Simulation summary

Calculations on Al3P2As (I-4m2) with PBE (remark: doubtful) yield an electron band mass of 0.34 m_0.
With PET-OMat-S (machine-learned potential), we obtain for intermetallic Cu2NiSn (F-43m) (under 10 GPa pressure) a volume of 13.0 Å3/atom. As measured, Cu2NiSn (Fm-3m) at ambient pressure has a volume of 13.26 Å³/atom (diffraction).
With PBEsol, we obtain for normal spinel dimagnesium titanate (Fd-3m) (under 5 GPa pressure) an a-axis lattice constant of 8.298 Å, a mass density of 3.731 g/cc, an average nearest-neighbor distance of 1.892 Å, a distance from oxygen to the closest atom in its first coordination shell of 1.826 Å, a longest center-to-vertex distance in the O coordination polyhedron of 1.826 Å and a ΔV/V of -2.892 %. Experiment gives Mg2TiO4 (Fd-3m) at ambient pressure a density of 3.52 g/cm³ (293 K). Experiment gives Mg2TiO4 (qandilite, Fd-3m) at ambient pressure a = 8.442 Å (powder, 298 K, XRD Rietveld).
With MACE-MPA-0 (machine-learned potential), we obtain for Mg5MnSe2Te4 (Cm) (remark: without LO-TO splitting) a highest Γ-point phonon frequency of 256 1/cm.
Calculations on 2H-PbI2 (P-3m1) (-1.5% biaxial strain in the (0001) plane) with LDA yield a strain energy of 1.660 meV atom⁻¹ and an average in-plane normal stress (+ tensile, − compressive) of -0.459 GPa.
With MACE-MPA-0 (machine-learned potential), we obtain for the zinc cadmium sulfide ZnCd3S4 (P1) a volume of 24.6 Å3/atom.
With MACE-MPA-0 (machine-learned potential), we obtain for the nickel bismuth hafnium oxide NiBi2HfO6 (R3) a lowest zone-center optical phonon frequency (negative if imaginary) of 75.82 1/cm.
With revPBE, we obtain for RuPtRh2Al8 (C2/m) a formation energy from the elements of -0.61 eV atom⁻¹.
With SevenNet-l3i5 (machine-learned potential), we obtain for intermetallic MnFeNi6 (P4/mmm) an elastic constant C44 of 109.2 GPa.
With PBEsol, we obtain for RbLiF2 (C2/c) (+2.4% uniaxial strain along [100], other dimensions held) a strain energy of 1.671 meV atom⁻¹ and a longitudinal stress in uniaxial tension (+) or compression (−) of 1.416 GPa.
Calculations on the cadmium tin oxide CdSn5O6 (Cmm2) with MACE-MPA-0 (machine-learned potential) (remark: doubtful: it includes the strain energy of another functional's geometry) yield a formation energy from the elements of -1.33 eV atom⁻¹.
Calculations on the copper yttrium tin sulfide CuY2SnS6 (P-6m2) with PET-OMat-S (machine-learned potential) (remark: without LO-TO splitting) yield a highest Γ-point phonon frequency of 391 1/cm.
With PBEsol, we obtain for intermetallic Ti2Ni2Cu2Al9 (P3m1) a N(E) within ~0.4 eV of EF of 0.471 states/eV per atom, an isotropic shear modulus μ (Hill approximation) of 63.64 GPa, a Young's modulus (Voigt–Reuss–Hill average) of 160.8 GPa, an elastic constant C11 of 194.9 GPa, an elastic constant C12 of 83.27 GPa and an elastic constant C13 of 61.23 GPa.
Calculations on copper dichloride (P-3m1) with MACE-MPA-0 (machine-learned potential) (remark: doubtful: it includes the strain energy of another functional's geometry) yield a structural energy difference relative to the P4/mmm form of -83.68 meV atom⁻¹.
Calculations on quartz (silicon(IV) oxide) (P3221) with PBE yield a structural energy difference relative to the C2 form of -30.51 meV atom⁻¹.
With PBEsol, we obtain for sodium octafluoroprotactinate (I4/mmm) (uniaxial strain ∥ [001]: +1.2%) (remark: doubtful) a hole conductivity effective mass (directional harmonic mean) of 3.095 m_0.
With rSCAN, we obtain for Li2GeMoO6 (R-3) (under 6 GPa pressure) a calculated energy band gap of 2.68 eV.
With PBEsol, we obtain for VWCN (R3m) (uniaxial strain ∥ [0001]: -1%) a N(E) within ~0.2 eV of EF of 0.458 states/eV per atom, an average Fermi velocity of 4.506 10⁵ m/s, a strain energy of 1.151 meV atom⁻¹ and a longitudinal stress in uniaxial tension (+) or compression (−) of -3.581 GPa.
Calculations on NaCl-type lithium iodide (under 4 GPa pressure) with PBE yield a static dielectric constant κ of 10.6. Measurements on LiI (Fm-3m) at ambient pressure find a static permittivity of 16.85.
With r2SCAN, we obtain for gallium orthotantalate (I41/amd) a volume of 11.0 Å3/atom.
With PBEsol, we obtain for a two-dimensional crystal of molybdenum(IV) selenide a valence band maximum below the vacuum level of 5.35 eV.
With HSE06@PBE, we obtain for AlBN2 (P3m1) (-3% biaxial (0001) strain at constant perpendicular cell length) a calculated energy band gap of 4.82 eV.
Calculations on a two-dimensional crystal of CdTeMoO6 with PBE0@PBE yield a valence band maximum below the vacuum level of 9.26 eV.
Calculations on ZrGe2Si3N8 (Pm) with MACE-MPA-0 (machine-learned potential) yield a lowest zone-center optical phonon frequency (negative if imaginary) of 54.85 1/cm.
With PBE, we obtain for Ti6Ni7Ga16 (Fm-3m) a formation energy from the elements of -0.42 eV atom⁻¹.
Calculations on Ge2V3C3Sn2 (P3m1) with MACE-MPA-0 (machine-learned potential) yield an elastic constant C44 of 18.79 GPa, a νH of 0.395, an isotropic aggregate VP of 4.588 km/s, a transverse acoustic velocity vT in polycrystalline form of 1.909 km/s and a θD^el of 252.7 K.
Calculations on a sheet of PbPSe3 with PET-OMAD-S (machine-learned potential) yield a mean 2D Young's modulus of 15.82 N/m.
With SevenNet-0+D3(BJ) (machine-learned potential), we obtain for the mercury cadmium zinc telluride HgCdZnTe3 (P3m1) a K0 of 42 GPa.
With PBEsol, we obtain for CsSnI2Br perovskite (P4/mmm) (+1.5% uniaxial strain along [100], other dimensions held) (remark: doubtful: the gap is so narrow that the bands may be crossed or inverted) a calculated energy band gap of 0.10 eV. Experiment gives unstrained CsSnI2Br (phase not stated) an optical gap of 1.37 eV (Tauc plot).
Calculations on monoclinic disilver carbonate ((100) in-plane biaxial strain of +4.5%) with PBEsol yield an a-axis lattice constant of 3.074 Å, a unit cell dimension b of 10.02 Å, a lattice parameter c of 5.179 Å, a mass density of 5.876 g/cc, an average nearest-neighbor distance of 1.595 Å and a distance from silver to the closest atom in its first coordination shell of 2.198 Å. In experiments on Ag2CO3 (P21/m), a = 4.852, b = 9.553, c = 3.255 Å (diffraction structure refinement, on the paper's own axes). In experiments on unstrained Ag2CO3 (P21/m), the density is 6.077 g/cm³ (given as specific gravity).
Calculations on the tantalum carbide Ta5C6 (P63/mcm) with PET-OMat-S (machine-learned potential) yield a formation energy from the elements of -0.23 eV atom⁻¹.
With MS2, we obtain for the gallium aluminum phosphide GaAlP2 (P3m1) (uniaxial strain ∥ [11-20]: -0.75%) an electron band mass of 0.37 m_0.